Calculated properties

Ba2HfZrO6 [P4/mmm] / GGA-PBEsol / static dielectric constant: 53.7
CoC2N2S2, sheet, in-plane ε_xx = ε_yy = +1% / DFT-LDA / net magnetic moment: 0.14 μB per atom
BiIr2NbS8 [Pmn21], -1% (001) biaxial strain / PBE+D3(BJ) / energy relative to the unstrained cell: 2.469 meV/atom / mean in-plane stress, positive in tension: -2.006 GPa
MgZn2O3 [P3m1], +1.5% (10-10) biaxial strain / GGA-PBEsol / lattice constant c: 15.75 Å / density: 4.674 g/cm³ / mean distance to the nearest neighbour: 1.980 Å / shortest distance from O to its first shell of neighbours: 1.966 Å / longest distance from O to its first shell of neighbours: 1.997 Å / strain normal to the (10-10) plane: -1.609 %
Pb3CdSSe3 [R3m], -1% biaxial strain in the (0001) plane / PET-OMAD-S (machine-learned potential) / volume: 25.9 Å³ per atom
MgZn5O6 [P3m1] / DFT-LDA / formation energy: -1.94 eV per atom
AlCu [R-3m], under uniaxial strain of +1.5% in the [0001] direction / AM05 / density of states within about 0.2 eV of the Fermi level: 0.329 states/eV per atom / mean Fermi velocity: 9.191 10⁵ m/s
Co2PtNi [Cmmm] / GGA-PBE (remark: doubtful: it includes the strain energy of another functional's geometry) / formation energy: 0.00 eV per atom
PdPtTe2 [P-3m1], under 2 GPa / revPBE / density of states within about 0.2 eV of the Fermi level: 0.534 states/eV per atom
cadmium diiodide, sheet / HSE / theoretical smallest direct gap: 3.734 eV
Pd3PtGe2Si2 [Pm] / vdW-DF (remark: doubtful: it includes the strain energy of another functional's geometry) / formation energy: -0.28 eV per atom
HgMgSe2 [P3m1] / GGA-PBE / volume: 28.8 Å³ per atom
TaNb3O8 [C2/m], under uniaxial strain of +1% in the [100] direction / GGA-PBE / longest distance from O to its first shell of neighbours: 2.090 Å / mean transverse strain: -0.403 %
Al5P3Sb2 [R3m], constrained to the Al5P3As2 lattice / GGA-PBE / mean distance to the nearest neighbour: 2.366 Å / mean distance from the Sb site to its 4 nearest neighbours: 2.536 Å
WSSe, sheet, in-plane ε_xx = ε_yy = -1.2% / GFN1-xTB (tight binding) (remark: without LO-TO splitting) / highest zone-center phonon frequency: 428 cm⁻¹
Ruddlesden-Popper Sr2TiO4 [I4/mmm] / HSE03 / theoretical smallest direct gap: 3.358 eV
AgLaO2 [P63/mmc] / HSE06@PBE / theoretical band gap: 4.33 eV
GeSi5C5Sn [R3] / PET-OMAD-S (machine-learned potential) / lowest optical phonon at the zone centre (negative if imaginary): 140.4 cm⁻¹
LaCN2Cl [P21/m], ε_biax = +4.5% in the (001) plane, all other strains zero / PET-OMAD-S (machine-learned potential) / energy relative to the unstrained cell: 31.53 meV/atom / mean in-plane stress, positive in tension: 6.181 GPa
Sr8Sb4OH2 [I4/mmm] / GGA-PBEsol / density: 4.756 g/cm³ / mean distance to the nearest neighbour: 2.742 Å / lattice constant a: 4.878 Å / lattice constant c: 35.39 Å / mean distance from the Sr site to its first shell of neighbours: 2.558 Å
fluorite-type gold dialuminide, under 20 GPa / GGA-PBE / density of states within about 0.2 eV of the Fermi level: 0.284 states/eV per atom / mean Fermi velocity: 10.99 10⁵ m/s / Drude plasma energy (mean over directions): 7.881 eV / resistivity times mean free path, ρλ (mean over directions): 9.511 10⁻¹⁶ Ω m²
CdZnSeTe [Pmm2] / DFT-LDA / theoretical band gap: 0.51 eV
NiFe [P-6m2] / GGA-PBE / density of states within about 0.2 eV of the Fermi level: 0.912 states/eV per atom / mean Fermi velocity: 3.331 10⁵ m/s / spin polarisation near the Fermi level: -40.78 % / largest spin moment on one atom: 2.361 μB [lab value: NiFe (alloy, Fm-3m): ordered moment 2.6 μB (for Fe, neutron diffuse scattering)]
HfTi2N2O [I4mm], -1.5% (001) biaxial strain / PET-OMat-S (machine-learned potential) / energy relative to the unstrained cell: 8.783 meV/atom / mean in-plane stress, positive in tension: -9.237 GPa
fluorite zirconium(IV) oxide / AM05 / volume: 10.8 Å³ per atom [lab value: volume 11.34 Å³/atom (diffraction)]
Ba3Ti2PbO9 [Cmmm] / HSEsol / theoretical smallest direct gap: 3.212 eV
CdI2-type hafnium(IV) sulfide, under uniaxial strain of -1% in the [1-100] direction / PBE+D3(BJ) (remark: without LO-TO splitting) / highest zone-center phonon frequency: 336 cm⁻¹ [lab value: unstrained HfS2 (1T, P-3m1): highest zone-centre phonon 337.4 cm⁻¹ (single crystal, 300 K, Raman scattering)]
InGa3Te2Se2 [P3m1], -2.4% (0001) biaxial strain / SevenNet-0+D3(BJ) (machine-learned potential) (remark: without LO-TO splitting) / highest zone-center phonon frequency: 275 cm⁻¹
zinc germanium dinitride [P21/c], +0.75% (001) biaxial strain / MACE-MPA-0 (machine-learned potential) / volume: 12.6 Å³ per atom [lab value: unstrained ZnGeN2 (Pna21): volume 11.40 Å³/atom (diffraction)]
FeNbS2Se2 [P-6m2] / GGA-PBEsol / density of states within about 0.2 eV of the Fermi level: 0.700 states/eV per atom / spin polarisation near the Fermi level: -9.04 % / largest spin moment on one atom: 1.721 μB
CdZnS2 [P3m1], -0.75% uniaxial strain along [1-100] / Stillinger-Weber (force field) / energy relative to the unstrained cell: 0.433 meV/atom / uniaxial stress, positive in tension: -0.831 GPa
Cs2Ni2Cl3I3 [Cm] / HSE / largest spin moment on one atom: 1.599 μB